Y2GeO5 (C2/c): theory against experiment

Volume: calculated: PET-OMat-S (machine-learned potential) 14.55 Å³/atom; SevenNet-0 (machine-learned potential) 14.71 Å³/atom; PET-OMAD-S (machine-learned potential) 13.92 Å³/atom; PBEsol 13.92 Å³/atom; r²SCAN+rVV10 13.87 Å³/atom; HSE06 14.22 Å³/atom; PBE 14.58 Å³/atom; r2SCAN 14.12 Å³/atom | lab: 14.09 Å³/atom (300 K, diffraction)